compound	space group	case	theory	remark	volume per atom [Å3/atom]	lab value
Nb2V3Mo2	R-3m, no. 166	-	GGA-PBEsol	-	14.9	-
Mg6SiGe3	Amm2	-	SevenNet-l3i5 (machine-learned potential)	-	19.9	-
FeRu2	P21/m, no. 11	-	GGA-PBEsol	-	12.5	-
wurtzite ZnS	P63mc, no. 186	-	optB86b-vdW	-	19.8	volume 19.81 Å³/atom (diffraction)
Y3GaO	Pm-3m, no. 221	-	GGA-PBEsol	-	20.0	-
Sb3Te4	R-3m, no. 166	-	DFT-LDA	-	31.1	-
C3H12InN	R3m, no. 160	-	SCAN+rVV10	doubtful: it relaxed to a cell whose proportions differ from the given one's by over 8%	9.9	-
C2H6Zn	P21/c, no. 14	pressurized to 2 GPa	PET-OMat-S+D3(BJ) (machine-learned potential)	-	8.2	C2H6Zn (P21/c) at ambient pressure: volume 10.61 Å³/atom (150 K, diffraction)
Cu3Ag6In2	C2/m	-	r2SCAN+rVV10	-	16.2	-
K2CuCl3	I4/mmm, no. 139	-	GGA-PBEsol	-	25.8	-
K3NbSe2Te2	Fmm2, no. 42	-	r2SCAN meta-GGA	-	36.5	-
TiAg3	I4/mmm, no. 139	-	DFT-LDA	-	15.9	-
Fe2Rh4InGa	P4/mmm, no. 123	-	SevenNet-l3i5 (machine-learned potential)	-	14.7	-
Si6C5Sn	P3m1, no. 156	pressurized to 1 GPa	GFN1-xTB (tight binding)	-	13.5	-
HfTi4MoSi4	P4/m	-	MACE-MPA-0 (machine-learned potential)	-	15.4	-
Cd3MgS2Se2	Cmmm, no. 65	+0.5% strain applied along the [010] axis	SOGGA11	-	21.2	-
Ti4CrN5	I4/mmm, no. 139	-	r2SCAN meta-GGA	-	9.4	-
Nb3Ga2	P4/mbm, no. 127	-	r2SCAN meta-GGA	-	16.7	volume 16.77 Å³/atom (diffraction)
Ti3Nb2V2N7	R3m, no. 160	-	SevenNet-l3i5 (machine-learned potential)	-	9.8	-
C2H6Cd	P21/c, no. 14	-	r2SCAN+D3(BJ)	-	10.1	-
SnTe	Pm-3m	at 8 GPa	PET-OMAD-S (machine-learned potential)	-	24.3	SnTe (Fm-3m) at ambient pressure: volume 31.45 Å³/atom (diffraction)
PbSn4Se5	I4/m, no. 87	-	r2SCAN meta-GGA	-	27.7	-
BaRh2Sn	R-3m	-	r2SCAN meta-GGA	-	25.4	-
DyAgCu4	F-43m, no. 216	-2% biaxial strain parallel to (111)	PET-OMat-S (machine-learned potential)	-	14.8	-
Ag2CuAu9	C2/m, no. 12	-	r2SCAN meta-GGA	-	17.0	-
ZnSe	P42/mnm, no. 136	-	GGA-PBEsol	-	23.6	ZnSe (F-43m): volume 22.55 Å³/atom (diffraction)
PbNb6S16	Amm2, no. 38	-	SevenNet-l3i5 (machine-learned potential)	-	23.2	-
C2H8N4O3	P21/c	at 1 GPa	r2SCAN+D4	-	8.0	C2H8N4O3 (P21/c) at ambient pressure: volume 8.65 Å³/atom (293 K, diffraction)
MgGa2HfN4	P2/m, no. 10	-	r2SCAN meta-GGA	-	10.2	-
monoclinic BaBiO3	C2/m, no. 12	-	DFT-LDA	-	16.0	volume 16.51 Å³/atom (diffraction)
ZnInPO	Pmc21, no. 26	-1.5% strain applied along the [100] axis	CHGNet 0.3.0 (machine-learned potential)	doubtful: it relaxed to a cell whose proportions differ from the given one's by over 8%	18.5	-
YGe2	I41/amd, no. 141	+2% biaxial strain parallel to (001)	GGA-PBEsol	-	21.6	-